| Compound | Symmetry | System | expt. | Method | Remark | Result |
|---|---|---|---|---|---|---|
| GeSi | P3m1 | at 2 GPa | - | PET-MAD-S 1.6 (machine-learned potential) | - | V/N 20.9 Å³/atom |
| O₇ScSi₂Y | C2/m | C2 ordering, 67% unlike pairs | - | HSE03 | - | calculated energy band gap 6.37 eV |
| AgAuGa₂ | Fm3̄m | - | - | revPBE | - | density of electronic states g(E) within roughly 0.2 eV on either side of the Fermi level 0.358 states/eV per atom; Fermi velocity averaged over the Fermi surface 11.63 10⁵ m/s |
| MgO₆Pr₂Sn | P4/mmm | - | - | DFT (PBEsol) | - | magnetic moment per atom 0.40 Bohr magnetons per atom |
| AlB₃P₄ | Imm2 | - | - | r2SCAN+D3(BJ) | - | mass per unit volume 2.116 g cm⁻³; mean nearest-neighbour (NN) spacing 1.911 Å; lattice parameter along the a axis 3.343 Å; b 14.42 Å; lattice constant c 5.969 Å; P-site bond distance averaged over the first neighbor shell 1.913 Å |
| PbS₅Sn₄ | I4/mmm | - | - | SevenNet-l3i5 (machine-learned potential) | - | V/N 25.4 Å³/atom |
| ilmenite-type manganese metagermanate | - | - | - | DFT (r2SCAN) | - | magnetic moment per atom 0.00 Bohr magnetons per atom |
| Ba₂O₉SrTi₃ | P3̄m1 | - | - | rigid-ion Morse (force field) | - | polycrystalline shear modulus in the Voigt-Reuss-Hill approximation 89.54 GPa; VRH Young's modulus 227.3 GPa; second-order elastic constant C11 311.2 GPa; second-order elastic constant C12 104.1 GPa; second-order elastic constant C13 78.64 GPa; second-order elastic constant C33 335.0 GPa |
| Co₇Ta₆ | R3̄m | - | - | MACE-MPA-0 (machine-learned potential) | - | lowest zone-centre optic mode frequency (negative when imaginary) 52.51 cm⁻¹ |
| MnNi3 | Pm-3m | +1.6% biaxial strain in the (110) plane | - | MACE-MPA-0 (machine-learned potential) | - | energy relative to the unstrained structure 6.794 meV/atom; average of the two in-plane principal stresses (tension taken as positive) 5.811 GPa |
| BiKO₆Zr₂ | C2/m | - | - | PBEsol+U | - | electron band mass 1.23 m_0 |
| TiMoN2 | P4/mmm | - | - | DFT (PBE) | - | formation energy -0.89 eV/atom |
| Co₂Ga₁₀HfSr | Pmmm | - | - | DFT (PBE) | - | calculated energy band gap 0.00 eV |
| InAlO3 | R3c | +4.5% biaxial strain in the (0001) plane, other dimensions held | - | PBE0@PBE | - | calculated Eg (direct) 3.888 eV |
| AlAsGa₃Sb₃ | Amm2 | (001) in-plane biaxial strain of +2.4% | - | DFT (PBEsol) | - | calculated energy band gap 0.00 eV |
| Ga₄SSe₂Te | P3m1 | - | - | DFT-LDA | - | hole conductivity effective mass (directional harmonic mean) 0.263 m_0 |
| Ag₄Ga₄SSe₇ | P3m1 | at 2 GPa | - | DFT (PBEsol) | - | calculated energy band gap 0.00 eV |
| ZrMo2TiSi4 | Pmm2 | - | - | PET-OMAD-S (machine-learned potential) | - | bulk modulus B0 151 GPa |
| WTe₂ (tungsten(IV) telluride) | - | atomically thin sheet, uniaxial strain of +1.6% in the sheet plane, transverse to the shortest primitive vector, no Poisson relaxation | - | CHGNet 0.3.0 (machine-learned potential) | - | energy relative to the unstrained structure 1.092 meV/atom; uniaxial stress as force per unit width (positive for tension) 0.549 N/m |
| GaIn₃P₄ | P4̄3m | - | - | DFT (PBE) | - | formation energy -0.27 eV/atom |
| BaS₂Sn | P2₁/c | - | - | DFT (r2SCAN) | - | total (electronic + ionic) dielectric constant 14.8 |
| CdSnTe₂ | P4/nmm | at 4 GPa | - | DFT-LDA | - | electronic density of states at the Fermi level N(EF) 0.287 states/eV per atom |
| ScNbO₄ (scandium orthoniobate) | P4̄m2 | at 20 GPa | - | DFT (PBE) | - | V/N 9.8 Å³/atom |
| Fe (elemental iron) | Fm3̄m | - | Fe (Im-3m): shear modulus = 82.2 GPa (averaged from the elastic constants by Kröner's method, at room temperature, by resonant ultrasound spectroscopy, on a single crystal), Young's modulus = 197 GPa (298 K) | r2SCAN+rVV10 | doubtful | density of electronic states g(E) within roughly 0.2 eV on either side of the Fermi level 1.577 states/eV per atom; Fermi velocity averaged over the Fermi surface 3.821 10⁵ m/s; polycrystalline shear modulus in the Voigt-Reuss-Hill approximation 188.5 GPa; VRH Young's modulus 473.2 GPa; second-order elastic constant C11 464.0 GPa; second-order elastic constant C12 251.2 GPa |